Computed values

Calculations on monoclinic Ag₂GeS₃ (Cc, #9) with PBEsol yield a volume of 21.5 Å³/atom. As measured, Ag2GeS3 (Cmc21) has a volume of 22.06 Å³/atom (diffraction). With TPSS, we obtain for GaAlO3 (R3m) a volume of 9.8 Å³/atom. With PBEsol, we obtain for orthorhombic In₂GaAlAs₄ (Pmm2, #25) a longest distance from In to its first shell of neighbours of 2.614 Å. With SevenNet-0 (machine-learned potential), we obtain for monoclinic Bi₄PO₄Cl (C2/m, #12) a volume of 18.6 Å³/atom. Calculations on monoclinic Ta₃VO₁₀ (Pm, #6) with PBEsol yield a hole mass (harmonic mean over directions) of 2.938 m_e. Calculations on Cs2Cu2TiSe4 (P42/mcm) (-2% biaxial strain in the (001) plane) with LDA yield a theoretical smallest direct gap of 1.590 eV. Calculations on cubic Li₅SbO (F-43m, #216) (on the lattice of Li5BiO) with PBEsol yield a hole mass (harmonic mean over directions) of 0.242 m_e. Calculations on CoIrNiSi6 (P3m1) with PBEsol yield a volume of 13.6 Å³/atom. With HSE06@PBE, we obtain for Ga5PAs4 (I-4) a theoretical band gap of 1.77 eV. As measured, GaP0.2As0.8 (alloy, F-43m) has a band gap of 1.67 eV (polycrystal, 1e+17 carriers per cm³, 300 K, direct, electroreflectance). Calculations on tetragonal Al₃PAs₂ (I-4m2, #119) (+3.6% uniaxial strain along [001]) with PBE yield a lowest optical phonon at the zone centre (negative if imaginary) of 92.65 cm⁻¹ and a mean electronic relative permittivity of 9.205. Calculations on monoclinic Si₄GeCSn₂ (Cm, #8) with revPBE+D3(BJ) yield a density of states within about 0.2 eV of the Fermi level of 0.101 states/eV per atom. With LDA, we obtain for cubic Al₄AsP₃ (P-43m, #215) (remark: without LO-TO splitting) a highest zone-center phonon frequency of 430 cm-1. Calculations on tetragonal Sr₂CaMoO₆ (I4/m, #87) with LDA yield a mean electron effective mass of 0.93 m_e. Calculations on orthorhombic LiCu₂F₅ (Cmcm, #63) (-1.2% uniaxial strain along [001]) with MACE-MPA-0 (machine-learned potential) yield a volume of 12.7 Å³/atom. With PBEsol, we obtain for tetragonal CoAl₃ (P4/mmm, #123) a formation energy of -0.22 eV/atom. Measurements on CoAl3 (phase not stated) find a formation enthalpy of -36.4 kcal/mol (298 K). With r2SCAN+D4, we obtain for cubic Al₃GaP₄ (P-43m, #215) (-0.8% biaxial strain in the (111) plane) a mean electron effective mass of 0.64 m_e. With revPBE, we obtain for delafossite CuInO₂ (+2% biaxial strain in the (0001) plane) a volume of 15.2 Å³/atom. Measurements on unstrained CuInO2 (R-3m) find a volume of 13.60 Å³/atom (diffraction). Calculations on tetragonal NaBaZrBiO₆ (P4/nmm, #129) with r²SCAN yield a formation energy of -2.45 eV/atom. Calculations on cubic Ge (Ia-3, #206) with PBEsol yield a density of states within about 0.2 eV of the Fermi level of 0.190 states/eV per atom, a shear modulus (Hill average) of 38.75 GPa, a Young's modulus (Hill average) of 96.55 GPa, an energy relative to the diamond structure of 112.8 meV/atom, a transverse speed of sound in a polycrystal of 2.631 km/s and an elastic Debye temperature of 312.4 K. Experimentally, Ge (Fd-3m) has a shear modulus of 54.8 GPa, a transverse speed of sound of 3.18 km/s (298 K, quasi-isotropic) and a Debye temperature of 374 K (compiled low-temperature limit). Experimentally, Ge (diamond, Fd-3m) has a Young's modulus of 136 GPa (isotropic polycrystal average). With RPBE+SOC, we obtain for an isolated sheet of AsNbTe₄ (remark: doubtful) a work function of 4.43 eV. Calculations on tetragonal KAlHf₂O₆ (P4/mmm, #123) with r²SCAN yield a volume of 13.1 Å³/atom. Calculations on rhombohedral ScAlIn₂O₆ (R3, #146) (+2.4% biaxial strain in the (10-10) plane) with PBEsol yield an energy relative to the unstrained cell of 10.99 meV/atom and a mean in-plane stress, positive in tension of 6.704 GPa. Calculations on half-Heusler TiNiGe with PW91 yield a mean electron effective mass of 0.86 m_e. With r²SCAN, we obtain for tetragonal RuAg (P4/mmm, #123) a density of states within about 0.2 eV of the Fermi level of 0.705 states/eV per atom, a mean Fermi velocity of 5.155 10⁵ m/s and a spin polarisation near the Fermi level of 8.45 %. Calculations on tetragonal Na₂TaNbO₆ (P4/mmm, #123) (+2.25% shear strain between [001] and [100]) with PBE (remark: doubtful) yield a hole mass (harmonic mean over directions) of 1.633 m_e. Calculations on monoclinic YNbO₄ (P2₁/c, #14) (+1.2% uniaxial strain along [001]) with PET-OMAD-S (machine-learned potential) yield an energy relative to the unstrained cell of 0.785 meV/atom and a uniaxial stress, positive in tension of 1.598 GPa. Calculations on 3R-InSe (+1.6% uniaxial strain along [11-20]) with HSE06+D3(BJ)-ATM (remark: doubtful: it includes the strain energy of another functional's geometry) yield an energy relative to the unstrained cell of 3.139 meV/atom. Calculations on rhombohedral MgPbZn₃S₅ (R3m, #160) with PW91 yield a hole mass (harmonic mean over directions) of 1.516 m_e. Calculations on an isolated sheet of MoSSe with CHGNet 0.3.0 (machine-learned potential) yield a lowest optical phonon at the zone centre (negative if imaginary) of 149.0 cm⁻¹. With PBEsol, we obtain for trigonal Hf₃Ru₃BiAs₂ (P3, #143) (+4.5% biaxial strain in the (0001) plane) a volume of 17.7 Å³/atom. Calculations on monoclinic Ga₇AlN₈ (Cm, #8) with HSE06@PBE yield a theoretical smallest direct gap of 3.218 eV. With r²SCAN, we obtain for monoclinic GeSiCSn (Cm, #8) a lattice constant a of 13.49 Å, a lattice constant b of 3.124 Å, a lattice constant c of 7.163 Å, a density of 5.239 g/cm³, a mean distance to the nearest neighbour of 2.089 Å and a β of the conventional cell of 103.7 °.